Computed values

We ran r2SCAN on Ba2Ti3Sb4 (Ibam) and found that its bulk modulus is 40 GPa. We ran r2SCAN on B2Cr (No. 194) and found that its bulk modulus is 287 GPa. In the lab, B2Cr (P6/mmm) shows a bulk modulus of 240.2 GPa (single crystal, 300 K, rectangular parallelepiped resonance).